DFT results

With PBE, we obtain for K3PtO2 (space group P42/mnm) a crystallographic density D_x of 4.077 g cm⁻³, a mean distance to the closest neighbouring atom of 2.339 Å, a cell parameter a of 6.272 Å, a lattice parameter c of 7.131 Å and a d_avg (K site to first-shell neighbours) of 2.785 Å. Calculations on GaAl3O6 (space group R3) with PBE yield an orientationally averaged effective hole mass (harmonic average) of 1.826 m_e. With PBE, we obtain for SnSi2C3 (space group I-4m2, tetragonal) an orientationally averaged effective hole mass (harmonic average) of 0.432 m_e. Calculations on W2CoNi (space group Pmmm) (+1.5% biaxial strain in the (001) plane) with PBE yield a computed band gap of 0.00 eV. With PBE, we obtain for NbTaLi2O6 (space group R-3, rhombohedral) (ε = +4.5% along [0001], all other strain components zero) a computed minimum direct energy gap of 2.738 eV. Experiment gives LuBO3 (R-3c) a volume of 11.31 Å³/atom (diffraction). Calculations on calcite-type LuBO3 with PBE yield an average volume per atom of 11.6 Å^3/atom. Calculations on ZrSnSe4 (space group I-4) (+3% biaxial strain in the (110) plane) with SevenNet-0 (machine-learned potential) yield a total energy per atom referenced to zero strain of 2.851 meV atom⁻¹ and an average of the two in-plane principal stresses (tension taken as positive) of 0.488 GPa. Calculations on Ni3Pt3Fe2 (space group C2/m, monoclinic) with MACE-MPA-0 (machine-learned potential) yield a compression modulus of 207 GPa. Calculations on Heusler AlFe2Mn (at the lattice parameters of VFe2Al) with r²SCAN (remark: doubtful) yield an electronic density of states near the Fermi level (within about 0.2 eV) of 1.108 states/eV per atom and a spin polarization around the Fermi energy of -42.82 %. Calculations on tetragonal Ru2Si3 (space group P-4c2) (-3% uniaxial strain along [001]) with PBEsol yield a mean transverse strain ε_trans of 0.882 %. Experimentally, GaAs (F-43m) has a highest zone-centre phonon of 269.1 cm⁻¹ (polycrystal, 295 K, micro-Raman). Calculations on zinc-blende GaAs (space group F-43m) with LAK (remark: without LO-TO splitting) yield a highest optical phonon frequency at Γ of 259 cm^-1. With PET-MAD-S 1.6 (machine-learned potential), we obtain for CsSnI2Br perovskite (space group P4/mmm) an average volume per atom of 45.1 Å^3/atom. Calculations on K2Si2O5 (space group I41/a, tetragonal) ((110)-plane biaxial strain: +1%) with PBE+D3 (remark: doubtful) yield an orientationally averaged effective hole mass (harmonic average) of 5.284 m_e. With PBE+D3(BJ), we obtain for MoWS2Te2 (space group P-6m2, hexagonal) (P = 4 GPa) a frequency of the lowest Γ-point optical mode (negative values denote imaginary frequencies) of 41.05 cm^-1. With r²SCAN, we obtain for NiPd (space group Pm-3m, cubic) a net magnetic moment μ of 0.56 μ_B/atom. With PBEsol, we obtain for MoC (space group P3m1, trigonal) an electronic density of states near the Fermi level (within about 0.4 eV) of 0.439 states/eV per atom. With SevenNet-l3i5 (machine-learned potential), we obtain for TaLaO2Te2 (space group R-3m, rhombohedral) a compression modulus of 111 GPa. With PBE, we obtain for ZrMnO3 (space group R3c, rhombohedral) a largest atomic spin magnetic moment of 4.253 Bohr magnetons. Calculations on ZrYS2 (space group R-3m, rhombohedral) (P = 6 GPa) with SevenNet-0 (machine-learned potential) (remark: doubtful: it relaxed to a cell whose proportions differ from the given one's by over 8%) yield an average volume per atom of 18.6 Å^3/atom. With GFN1-xTB (tight binding), we obtain for wurtzite CuI a G_VRH of 17.69 GPa, an E_VRH of 47.79 GPa, a C11 of 77.80 GPa, a C12 of 43.21 GPa and a C13 of 37.29 GPa. With HSE06, we obtain for Sb2Os2O7 (space group Fd-3m, cubic) a computed band gap of 0.33 eV. With PBEsol, we obtain for Hg3K2Si2S8 (space group C2, monoclinic) a mean distance between the silicon site and the 4 closest atoms of 2.139 Å. Calculations on GaAlN2 (space group P4/mmm, tetragonal) with r²SCAN yield a computed minimum direct energy gap of 2.869 eV. With PBE+D3, we obtain for a 2D sheet of Ge2CO2 a computed minimum direct energy gap of 1.697 eV. Calculations on NbTaNa2O6 (space group R3, rhombohedral) with MACE-MPA-0 (machine-learned potential) yield an average volume per atom of 12.4 Å^3/atom. With PBEsol, we obtain for BaZrPb2Se7 (space group Imma) (at 4.5 GPa) a computed band gap of 0.00 eV. With rVV10, we obtain for ZrPtP2Br2 (space group Pm) a cell parameter a of 6.038 Å, a unit cell dimension b of 3.690 Å, a lattice parameter c of 6.258 Å, a crystallographic density D_x of 6.059 g cm⁻³, a mean distance to the closest neighbouring atom of 2.543 Å and a β (conventional cell) of 93.05 degrees. Calculations on Rb3Cl2Br (space group P-6m2, hexagonal) with r²SCAN yield a conduction-band effective mass of 0.42 m_e. With PBEsol, we obtain for calcite-type VBO3 (+2.4% equibiaxial strain in (0001), other strain components zero) (remark: doubtful) a total energy per atom referenced to zero strain of 16.85 meV atom⁻¹. With PBEsol, we obtain for willemite-II Si3N4 (+2% uniaxial strain parallel to [111]) a total energy per atom referenced to zero strain of 5.781 meV atom⁻¹ and a uniaxial stress (+ tensile, − compressive) of 9.560 GPa. Calculations on BeBr2 (space group Ibam) (+3% uniaxial strain along [001]) with HSE06@PBE yield a computed minimum direct energy gap of 6.538 eV. Calculations on ScV2CoH6 (space group Amm2) with r2SCAN+rVV10 (remark: doubtful: it includes the strain energy of another functional's geometry) yield an enthalpy of formation of -0.19 eV atom⁻¹.